First-principles data

Crystal, Space group, Case, Theory, Result, measured
In₄Ga₃As₇, R3m, -3% biaxial strain in the (0001) plane, PBEsol, unit-cell edge length a 4.051 Å; length of lattice vector c 73.09 Å; crystallographic density D_x 5.720 g/cm^3; mean distance to the closest neighbouring atom 2.499 Å; shortest bond length from As to its first coordination sphere 2.440 Å; maximum distance from As to its first-shell neighbors 2.627 Å, -
LaB₂C₂, P4/mbm, -1% biaxial strain in the (001) plane, PBE, unit-cell edge length a 5.348 Å; length of lattice vector c 4.001 Å; crystallographic density D_x 5.357 g/cm^3; mean distance to the closest neighbouring atom 1.783 Å; shortest bond length from La to its first coordination sphere 2.833 Å; maximum distance from La to its first-shell neighbors 2.881 Å, "unstrained LaB2C2 (P4/mbm): a = 5.402, c = 3.959 Å (diffraction)"
Au₂CoSiO₄, Pc, -, PBE+U, unit-cell edge length a 5.826 Å; b-axis length 6.258 Å; length of lattice vector c 8.636 Å; β (conventional cell) 131.5 deg, -
Pd₅CdAs, P4/mmm, -2.25% uniaxial strain along [001], PBE, unit-cell edge length a 4.083 Å; length of lattice vector c 6.928 Å; crystallographic density D_x 10.34 g/cm^3; mean distance to the closest neighbouring atom 2.610 Å; shortest bond length from Pd to its first coordination sphere 2.509 Å; maximum distance from Pd to its first-shell neighbors 2.887 Å, "unstrained Pd5CdAs (P4/mmm): a = 3.976, c = 6.987 Å (powder XRD)"
CdZnSSe, P3m1, -2.4% biaxial strain in the (0001) plane, PBE, unit-cell edge length a 4.021 Å; length of lattice vector c 6.873 Å; crystallographic density D_x 4.984 g/cm^3; mean distance to the closest neighbouring atom 2.423 Å; shortest bond length from S to its first coordination sphere 2.344 Å; maximum distance from S to its first-shell neighbors 2.528 Å, -
PbSnCSe, R3m, -, rev-vdW-DF2, unit-cell edge length a 3.700 Å; length of lattice vector c 26.20 Å; crystallographic density D_x 6.686 g/cm^3; mean distance to the closest neighbouring atom 2.465 Å, -
KGdIr₂Se₆, P4/mmm, -, PBE, unit-cell edge length a 4.824 Å; length of lattice vector c 10.29 Å; crystallographic density D_x 7.316 g/cm^3; mean distance to the closest neighbouring atom 2.659 Å; shortest bond length from Se to its first coordination sphere 2.382 Å; maximum distance from Se to its first-shell neighbors 3.411 Å, -
Sn₂Ge₃Si₃, Cm, -, PBEsol, unit-cell edge length a 13.52 Å; b-axis length 4.095 Å; length of lattice vector c 7.128 Å; crystallographic density D_x 4.609 g/cm^3; mean distance to the closest neighbouring atom 2.446 Å; β (conventional cell) 99.84 deg, -
Y12Cr6In, R-3, -, PBE, unit-cell edge length a 14.15 Å; length of lattice vector c 8.639 Å, -
MgLaYO₄, I4mm, at 2 GPa, r2SCAN, unit-cell edge length a 3.811 Å; length of lattice vector c 12.13 Å; crystallographic density D_x 5.959 g/cm^3; mean distance to the closest neighbouring atom 2.067 Å; shortest bond length from Mg to its first coordination sphere 1.905 Å; maximum distance from Mg to its first-shell neighbors 2.293 Å, -
NbCo₂, Fd3̄m, -, PBEsol, unit-cell edge length a 6.636 Å; crystallographic density D_x 9.581 g/cm^3; mean distance to the closest neighbouring atom 2.481 Å; shortest bond length from Co to its first coordination sphere 2.346 Å; maximum distance from Co to its first-shell neighbors 2.346 Å, a = 6.758 Å (C15 Cu2Mg type)
WMoN₂, P3̄m1, +2% biaxial strain in the (11-20) plane, r2SCAN, unit-cell edge length a 2.879 Å; length of lattice vector c 17.55 Å; crystallographic density D_x 12.38 g/cm^3; mean distance to the closest neighbouring atom 2.188 Å; shortest bond length from N to its first coordination sphere 2.178 Å; maximum distance from N to its first-shell neighbors 2.236 Å, -
Na2Au, I4/mcm, -, PBE, unit-cell edge length a 7.374 Å; length of lattice vector c 5.670 Å; crystallographic density D_x 5.235 g/cm^3; mean distance to the closest neighbouring atom 2.996 Å, "a = 7.4, c = 5.51 Å (CuAl2 type (C16))"
B₂NP, R3m, +1% biaxial strain in the (0001) plane, PBE, unit-cell edge length a 2.943 Å; length of lattice vector c 14.44 Å; crystallographic density D_x 3.063 g/cm^3; mean distance to the closest neighbouring atom 1.701 Å; shortest bond length from N to its first coordination sphere 1.585 Å; maximum distance from N to its first-shell neighbors 1.770 Å, -
TaAl2, Fm-3m, -, r2SCAN, unit-cell edge length a 6.234 Å; crystallographic density D_x 6.440 g/cm^3; mean distance to the closest neighbouring atom 2.699 Å, -
Al₅P₂As₃, R3m, +1% biaxial strain in the (0001) plane, PBE, unit-cell edge length a 4.027 Å; length of lattice vector c 48.62 Å; crystallographic density D_x 3.076 g/cm^3; mean distance to the closest neighbouring atom 2.432 Å; shortest bond length from As to its first coordination sphere 2.472 Å; maximum distance from As to its first-shell neighbors 2.481 Å, -
pyrite-type CdS₂, Pa3̄, +1% uniaxial strain along [111], PBEsol, unit-cell edge length a 6.293 Å; crystallographic density D_x 4.706 g/cm^3; mean distance to the closest neighbouring atom 2.278 Å; shortest bond length from Cd to its first coordination sphere 2.678 Å; maximum distance from Cd to its first-shell neighbors 2.687 Å; average Poisson strain -0.330 %, unstrained CdS2 (Pa-3): a = 6.303 Å (powder)
Cu2NiSnSe4, I-4, +0.5% biaxial strain in the (110) plane, PBEsol, unit-cell edge length a 5.536 Å; length of lattice vector c 11.25 Å; crystallographic density D_x 5.977 g/cm^3; mean distance to the closest neighbouring atom 2.355 Å; shortest bond length from Sn to its first coordination sphere 2.614 Å; maximum distance from Sn to its first-shell neighbors 2.621 Å, "unstrained Cu2NiSnSe4 (I-4): a = 5.665, c = 11.34 Å (powder X-ray diffraction)"
Pb₂TiMnO₆, P4/mmm, -1% biaxial strain in the (001) plane, PBE, unit-cell edge length a 3.895 Å; length of lattice vector c 7.866 Å; crystallographic density D_x 8.531 g/cm^3; mean distance to the closest neighbouring atom 2.092 Å; shortest bond length from Mn to its first coordination sphere 1.911 Å; maximum distance from Mn to its first-shell neighbors 1.948 Å, -
CoNi₃B₂, Fmm2, +1% uniaxial strain along [001], PBEsol, unit-cell edge length a 4.173 Å; b-axis length 6.930 Å; length of lattice vector c 7.035 Å; crystallographic density D_x 8.378 g/cm^3; mean distance to the closest neighbouring atom 2.101 Å; shortest bond length from Co to its first coordination sphere 2.096 Å, -
Sr2ScNbO6, Pmm2, -, PBEsol, unit-cell edge length a 4.025 Å; b-axis length 8.079 Å; length of lattice vector c 4.071 Å; crystallographic density D_x 5.133 g/cm^3; mean distance to the closest neighbouring atom 2.097 Å, -
ZrWMo₂N₄, P2/m, +2% biaxial strain in the (010) plane, PBEsol, unit-cell edge length a 5.075 Å; b-axis length 2.853 Å; length of lattice vector c 5.858 Å; crystallographic density D_x 10.24 g/cm^3; mean distance to the closest neighbouring atom 2.189 Å; shortest bond length from N to its first coordination sphere 2.156 Å, -
Sr2TiIrS6, I4/m, at 6 GPa, PBE, unit-cell edge length a 6.164 Å; length of lattice vector c 10.29 Å; crystallographic density D_x 5.161 g/cm^3; mean distance to the closest neighbouring atom 2.465 Å; shortest bond length from Ir to its first coordination sphere 2.326 Å; maximum distance from Ir to its first-shell neighbors 2.482 Å, -
Ni₂PCl, P4̄m2, +0.8% biaxial strain in the (110) plane, PBE, unit-cell edge length a 3.100 Å; length of lattice vector c 6.642 Å; crystallographic density D_x 4.782 g/cm^3; mean distance to the closest neighbouring atom 2.219 Å; shortest bond length from P to its first coordination sphere 2.165 Å; maximum distance from P to its first-shell neighbors 2.165 Å, -
Ge₃Si₃N₈, R3, -, PBEsol, unit-cell edge length a 9.409 Å; length of lattice vector c 5.778 Å; crystallographic density D_x 4.658 g/cm^3; mean distance to the closest neighbouring atom 1.771 Å, -
Ti₄CrMoN₆, C2/m, +1.2% uniaxial strain along [100], PBEsol, unit-cell edge length a 5.205 Å; b-axis length 8.881 Å; length of lattice vector c 5.122 Å; crystallographic density D_x 6.312 g/cm^3; mean distance to the closest neighbouring atom 2.072 Å; shortest bond length from Mo to its first coordination sphere 2.142 Å, -
Nb₂O₅, Cmmm, -1% uniaxial strain along [001], PBEsol, unit-cell edge length a 3.834 Å; b-axis length 13.04 Å; length of lattice vector c 3.815 Å; crystallographic density D_x 4.630 g/cm^3; mean distance to the closest neighbouring atom 1.926 Å; shortest bond length from Nb to its first coordination sphere 1.899 Å, unstrained Nb2O5 (phase not stated): density 4.47 g/cm³ (given as specific gravity)
KNaLi₂Se₂, P4mm, -1% biaxial strain in the (001) plane, PBE, unit-cell edge length a 4.322 Å; length of lattice vector c 7.321 Å; crystallographic density D_x 2.841 g/cm^3; mean distance to the closest neighbouring atom 2.797 Å; shortest bond length from Na to its first coordination sphere 3.159 Å, -
Ge₂Si, C2/m, +0.5% biaxial strain in the (010) plane, PBEsol, unit-cell edge length a 17.32 Å; b-axis length 3.952 Å; length of lattice vector c 7.962 Å; crystallographic density D_x 4.341 g/cm^3; mean distance to the closest neighbouring atom 2.408 Å; shortest bond length from Si to its first coordination sphere 2.365 Å, -
Au2Ga2SeTe3, Pmm2, at 4.5 GPa, r2SCAN, unit-cell edge length a 3.956 Å; b-axis length 5.623 Å; length of lattice vector c 7.945 Å; crystallographic density D_x 9.350 g/cm^3; mean distance to the closest neighbouring atom 2.754 Å; mean distance d_avg of the 6 nearest atoms from the Au site 2.832 Å, -
Cs₅RbCl₆, P3̄m1, -, PBEsol, unit-cell edge length a 4.832 Å; length of lattice vector c 23.72 Å; crystallographic density D_x 3.333 g/cm^3; mean distance to the closest neighbouring atom 3.410 Å, -
Sc2GaN3, P-3m1, at 3 GPa, PBE, unit-cell edge length a 3.146 Å; length of lattice vector c 7.550 Å; crystallographic density D_x 5.175 g/cm^3; mean distance to the closest neighbouring atom 2.199 Å; mean distance d_avg of the 6 nearest atoms from the Ga site 2.172 Å, -